{"formula": "orthorhombic CsNaO3Ti", "sg": "Cmcm, orthorhombic", "xc": "r2SCAN+rVV10", "ΔE_f [eV per atom]": -2.70}
{"formula": "Cs2CuTaS4", "sg": "Fddd", "xc": "hybrid DFT (HSE06)", "ΔE_f [eV per atom]": -1.26}
{"formula": "YCuO3", "sg": "R3m", "xc": "DFT (r2SCAN)", "ΔE_f [eV per atom]": -2.18}
{"formula": "orthorhombic Al3CuPt4", "sg": "Cmmm, orthorhombic", "xc": "DFT (PBE)", "ΔE_f [eV per atom]": -0.86}
{"formula": "Tm2Ir3Cu", "sg": "R-3m", "xc": "DFT (r2SCAN)", "ΔE_f [eV per atom]": -0.78}
{"formula": "tetragonal FHfLaN2", "sg": "I4/mcm, tetragonal", "xc": "hybrid DFT (HSE06)", "ΔE_f [eV per atom]": -2.04}
{"formula": "trigonal MgN2Zn2", "sg": "P-3m1, trigonal", "xc": "DFT (r2SCAN)", "ΔE_f [eV per atom]": -0.32}
{"formula": "Hg6Ge3Se11", "sg": "P1", "xc": "DFT (r2SCAN)", "ΔE_f [eV per atom]": -0.24}
{"formula": "orthorhombic AsRuV", "sg": "Pnma, orthorhombic", "xc": "DFT (r2SCAN)", "ΔE_f [eV per atom]": -0.45}
{"formula": "La9Mn2I8", "sg": "P-3m1", "xc": "DFT (PBE)", "ΔE_f [eV per atom]": -0.89}
{"formula": "orthorhombic Cs2HgNi2S4", "sg": "Fmmm, orthorhombic", "xc": "DFT (r2SCAN)", "ΔE_f [eV per atom]": -0.70}
{"formula": "monoclinic Ag2S3Te", "sg": "Cc, monoclinic", "xc": "r2SCAN+rVV10", "ΔE_f [eV per atom]": -0.05}
{"formula": "MgZnTcO4", "sg": "Imm2", "xc": "DFT (r2SCAN)", "ΔE_f [eV per atom]": -2.06}
{"formula": "rhombohedral CaCl2", "sg": "R-3m, rhombohedral", "xc": "r2SCAN+rVV10", "ΔE_f [eV per atom]": -2.78, "experimental value": "CaCl2 (Pnnm): formation enthalpy -2.749 eV/atom (298 K, experimental value from the JANAF tables)"}
{"formula": "orthorhombic AsIrS", "sg": "Pca21, orthorhombic", "xc": "DFT (r2SCAN)", "ΔE_f [eV per atom]": -0.70}
{"formula": "rhombohedral Er4O9Sr3", "sg": "R3, rhombohedral", "xc": "DFT (r2SCAN)", "ΔE_f [eV per atom]": -3.55}
{"formula": "rhombohedral GaLuO4Zn", "sg": "R3m, rhombohedral", "xc": "hybrid DFT (HSE06)", "ΔE_f [eV per atom]": -2.44}
{"formula": "triclinic CN6O20Pr10Si6", "sg": "P1, triclinic", "xc": "DFT (r2SCAN)", "ΔE_f [eV per atom]": -2.96}
{"formula": "hexagonal O19Ta6Th2", "sg": "P63/m, hexagonal", "case": "spin-unpolarized", "xc": "DFT (r2SCAN)", "ΔE_f [eV per atom]": -3.32}
{"formula": "cotunnite-type Cl2Eu", "xc": "DFT (r2SCAN)", "ΔE_f [eV per atom]": -2.75, "experimental value": "formation enthalpy -824 kJ/mol (298 K)"}
{"formula": "orthorhombic CoK2MnO4", "sg": "C2221, orthorhombic", "xc": "DFT (r2SCAN)", "ΔE_f [eV per atom]": -1.69}
{"formula": "rhombohedral C2K2MgO6", "sg": "R-3m, rhombohedral", "xc": "DFT (r2SCAN)", "ΔE_f [eV per atom]": -2.06}
{"formula": "LaYbSb", "sg": "I4/mmm", "xc": "r2SCAN+rVV10", "ΔE_f [eV per atom]": -1.10}
{"formula": "LiTlS2", "sg": "I-42d", "xc": "r2SCANh", "ΔE_f [eV per atom]": -0.78}